monoclinic Lu$_{2}$BaF$_{8}$ in #12 was studied in r²SCAN, where its clamped-ion permittivity ε$_{∞}$ computed with the r2SCAN functional equals 2.48.
monoclinic Cd$_{2}$P$_{3}$I in #15 was studied in r2SCAN+D4, where its volume per atom equals 24 Å^3/atom. Experiment gives Cd2P3I (Cc) a volume of 23.74 Å³/atom (diffraction).
PtCuGa3 in P3m1 was studied in r2SCAN+rVV10, where its ΔH$_{f}$ equals -0.4 eV atom⁻¹.
Within r2SCANh, triclinic Cr$_{3}$Li$_{5}$O$_{8}$ in #1 is found to have a r2SCANh band gap of 1.27 eV and a difference between the direct and fundamental band gaps (r2SCANh) of 0.06 eV.
Within r2SCAN+U, monoclinic U$_{2}$CeO$_{7}$ in #8 is found to have a volume per atom of 12 Å^3/atom.
tetragonal NbGaSr$_{2}$O$_{6}$ in #87 was studied in r²SCAN, where its ΔH$_{f}$ equals -3.0 eV atom⁻¹.
tetragonal TlS in I4/mcm was studied in HSE, where its computed minimum direct band gap equals 1.48 eV. When TlS (TlS II, α-NaFeO2 type, R-3m) is measured, the optical gap is 1.0 eV (298 K, high-pressure phase retained at ambient pressure, uncertainty 0.1 eV, optical absorption).
rhombohedral Ta$_{3}$ZrO$_{6}$ in #148 was studied in r²SCAN, where its ΔH$_{f}$ equals -2.9 eV atom⁻¹.